Simulation summary

## PbSnBa₆O₂ (Fm3̄m, no. 225)
SevenNet-0 (machine-learned potential) results
G_H: 15.83 GPa
VRH Young's modulus: 42.22 GPa
c11: 61.18 GPa
c12: 32.72 GPa
c44: 17.00 GPa
Hill-averaged Poisson ratio: 0.333

## Sn₂LuKO₆ (P4/mmm, no. 123)
MACE-MPA-0 (machine-learned potential) results
formation energy: -2.1 eV per atom

## Re₃LaSi₂ (P6/mmm, no. 191)
r²SCAN results
remark: doubtful: it includes the strain energy of another functional's geometry
formation energy: -0.3 eV per atom

## PbC (P63/mmc)
LDA results
formation energy: 2.0 eV per atom

## Zr₂CN (P4/mmm, no. 123)
PBEsol results
DOS within ~0.4 eV of E_F: 0.257 states/eV per atom

## HfTiN2 (P4/mmm)
RPBE results
mean atomic volume: 11 Å3/atom

## CdAu₃MnBe₃ (R3, no. 146)
r²SCAN results
magnetic moment per atom: 0.0 μ_B/atom

## Al₃BN₄ (P4̄3m, no. 215)
LDA results
calculated E_gap: 3.3 eV

## cubic BaZrO3 (Pm-3m), +2.4% biaxial strain in the (110) plane
CHGNet 0.3.0 (machine-learned potential) results
mean atomic volume: 16 Å3/atom
observed: unstrained BaZrO3 (Pm-3m): volume = 14.73 Å³/atom (diffraction)

## InGaAlP3 (P3m1)
PBE0 results
calculated E_gap: 2.7 eV

## Ru₄Cu₃CaO₁₂ (Im3̄, no. 204)
PBE results
mean atomic volume: 10 Å3/atom
observed: volume = 10.25 Å³/atom (diffraction)

## ordered MgGe₀.₅Sn₀.₅O₃ (Cc, no. 9), under biaxial strain of +0.5% in the (100) plane
MACE-MPA-0 (machine-learned potential) results
strain energy E_s: 0.298 meV atom⁻¹
average in-plane stress (σ_xx + σ_yy)/2 (tensile > 0): 0.722 GPa

## ZnBeO₂ (P3m1, no. 156), under biaxial strain of -1.5% in the (0001) plane
PBE results
static dielectric constant: 10

## SiC (Cm, no. 8)
r²SCAN results
formation energy: -0.1 eV per atom
observed: SiC (F-43m): formation enthalpy = -73.1 kJ/mol, or -0.379 eV per atom (give or take 0.033, at 298 K)

## ordered CuIn₀.₂₅Ga₀.₇₅O₂ (P3̄m1, no. 164)
SevenNet-l3i5 (machine-learned potential) results
lowest zone-center optical phonon frequency (negative if imaginary): 29.55 cm^-1

## Sb2O3 (Fdd2)
r²SCAN results
calculated smallest valence-to-conduction band gap at the same k-point: 3.492 eV
observed: Sb2O3 (orthorhombic, Pccn): optical gap = 3.3 eV

## NiFeMn₄B₄ (C2/m, no. 12), lattice parameters set to W₄FeNiB₄ values
WC results
magnetic moment per atom: 1.1 μ_B/atom

## Ni4Al3Sn (Im-3m)
PBEsol results
bulk modulus K: 167 GPa

## RuHfPb₂O₆ (P4/mmm, no. 123), under 5 GPa pressure
PBEsol results
calculated E_gap: 0.0 eV

## ordered SrTi₀.₅Zr₀.₅S₃ (P4/mmm, no. 123)
MACE-MPA-0 (machine-learned potential) results
lowest zone-center optical phonon frequency (negative if imaginary): -132.7 cm^-1

## ordered LuGa₀.₅Al₀.₅O₃ (C2/m, no. 12)
PBE results
hole effective mass m_h* harmonically averaged over directions: 2.610 m_0

## Mg3P2 (P-3m1)
PBEsol+D3(BJ) results
average electron effective mass: 0.33 m_0

## V₃GeSe₈, two-dimensional crystal, both in-plane lattice constants changed by +2.4%
PBE results
electron work function: 5.4 eV

## ordered Sc₀.₅Ga₀.₅N (P4/mmm, no. 123)
LDA results
G_H: 152.1 GPa
VRH Young's modulus: 371.4 GPa
c11: 456.7 GPa
c12: 83.79 GPa
c13: 135.3 GPa
c33: 373.6 GPa

## fluorite-type CoSi₂ (Fm3̄m, no. 225), under biaxial strain of -1.6% in the (001) plane
GFN1-xTB (tight binding) results
strain energy E_s: 3.029 meV atom⁻¹
average in-plane stress (σ_xx + σ_yy)/2 (tensile > 0): -2.243 GPa

## Pd₃Au (Pm3̄m, no. 221), lattice parameters set to AuCu₃ values
PW91 results
remark: without LO-TO splitting
top zone-centre optical mode: 292 cm^-1

## hcp La (P6₃/mmc, no. 194), uniaxial strain ε = -2.4% along [112̄0]
LDA results
DOS within ~0.2 eV of E_F: 1.650 states/eV per atom
average Fermi velocity: 4.044 10⁵ m/s
strain energy E_s: 2.051 meV atom⁻¹
applied uniaxial stress (σ > 0 for tension): -0.965 GPa

## Zn₂AsBr (R3m, no. 160)
optB88-vdW results
calculated E_gap: 0.0 eV

## TiCrLiO₄ (Imma, no. 74), under biaxial strain of +0.8% in the (010) plane
PBEsol results
highest spin moment of any atom: 2.587 μ_B
strain energy E_s: 0.790 meV atom⁻¹
average in-plane stress (σ_xx + σ_yy)/2 (tensile > 0): 1.983 GPa

## SnMgGe₂O₄ (I4mm, no. 107), under 1.5 GPa pressure
rev-vdW-DF2 results
relative volume variation: -2.836 %

## zincblende InP (F4̄3m, no. 216)
HSE06@PBE results
calculated E_gap: 1.3 eV
observed: band gap = 1.35 eV (300 K)

## PbZn6S7 (R3m)
PET-OMat-S (machine-learned potential) results
mean atomic volume: 22 Å3/atom